DFT results

r²SCAN predicts that AgMoO2(AsO4) (space group Pna2_1) has a V/N of 13.7 Å³/atom.
Experiment gives PbSb2O6 (P-31m) a volume of 14.49 Å³/atom (diffraction). HSE06 gives rosiaite (lead metaantimonate) a V/N of 14.8 Å³/atom.
PBEsol gives TcRuAl2 (space group P4/nmm) a V/N of 13.6 Å³/atom.
r²SCAN predicts that BaYAgS3 (space group Cmcm) has a V/N of 24.4 Å³/atom.
r²SCAN gives Mg2TiSiO6 (space group R3) a V/N of 9.5 Å³/atom.
r²SCAN gives Pt2GeSiTe2 (space group P2_1) a V/N of 20.3 Å³/atom.
r²SCAN+rVV10 gives MgAl2P2 (space group P6_3/mmc) a V/N of 19.3 Å³/atom.
Experiment gives SbBr3 (P212121) a volume of 34.39 Å³/atom (diffraction). HSE06+D3 gives antimony(III) bromide (space group R-3) a V/N of 34.5 Å³/atom.
r²SCAN+rVV10 predicts that wolframite-type ScNbO4 (space group P2/c) has a V/N of 11.5 Å³/atom.
r²SCAN predicts that D023 TiAl3 (space group I4/mmm) has a V/N of 15.6 Å³/atom.
r²SCAN predicts that sodium tin trifluoride (space group P6_3mc) has a V/N of 17.7 Å³/atom.
r²SCAN+rVV10 predicts that CdIn2Sn2 (space group P-3m1) has a V/N of 25.5 Å³/atom.
PBEsol gives MgPtGa (space group F-43m) a V/N of 18.4 Å³/atom.
In experiments on BiSBr (Pnma), the volume is 26.00 Å³/atom (diffraction). r²SCAN+rVV10 predicts that BiSBr (space group Pmmn) has a V/N of 27.8 Å³/atom.
PBEsol predicts that LaReSi2 (space group Cmcm) has a V/N of 19.0 Å³/atom.
Experiment gives ZnV2O6 (C2) a volume of 11.07 Å³/atom (diffraction). r²SCAN+rVV10 gives brannerite-type zinc metavanadate a V/N of 10.8 Å³/atom.
PBE predicts that LaAuZnAsP (space group P3m1) has a V/N of 22.0 Å³/atom.
r²SCAN predicts that RbP3Te2O12 (space group R-3c) has a V/N of 16.3 Å³/atom.
r²SCAN+rVV10 predicts that ScSbTe (space group P4/nmm) has a V/N of 25.2 Å³/atom.
rev-vdW-DF2 predicts that niobium trisulphide (space group P2_1/m) has a V/N of 18.1 Å³/atom.
r²SCAN+rVV10 gives RbLiCl2 (space group Cmcm) a V/N of 24.2 Å³/atom.
PBEsol gives Sr3Si3H2 (space group Cmcm) a V/N of 20.9 Å³/atom.
r²SCAN+rVV10 predicts that PbHBr (space group P4/nmm) has a V/N of 20.9 Å³/atom.
r²SCAN+rVV10 predicts that LiAuNb2O6 (space group R3) has a V/N of 11.5 Å³/atom.
Experiment gives CsHgBr3 (P32) a volume of 37.04 Å³/atom (296 K, diffraction). r²SCAN+rVV10 gives CsHgBr3 (space group P3_121) a V/N of 35.9 Å³/atom.
r²SCAN+rVV10 gives RbHgAuSe2 (space group Cmme) a V/N of 29.1 Å³/atom.
r²SCAN gives RaNbO3 (space group R-3m) a V/N of 15.4 Å³/atom.
r²SCAN predicts that RhPtAlSi (space group P2_1) has a V/N of 13.7 Å³/atom.
r²SCAN gives NiGe2S2 (space group P2_1/c) a V/N of 17.1 Å³/atom.
r²SCAN predicts that NaCa3Be2Si2S2 (space group R-3m) has a V/N of 20.7 Å³/atom.
r²SCAN+rVV10 gives HgSnS3 (space group C222_1) a V/N of 26.3 Å³/atom.
r²SCAN predicts that Zn2BeWN4 (space group Pc) has a V/N of 11.0 Å³/atom.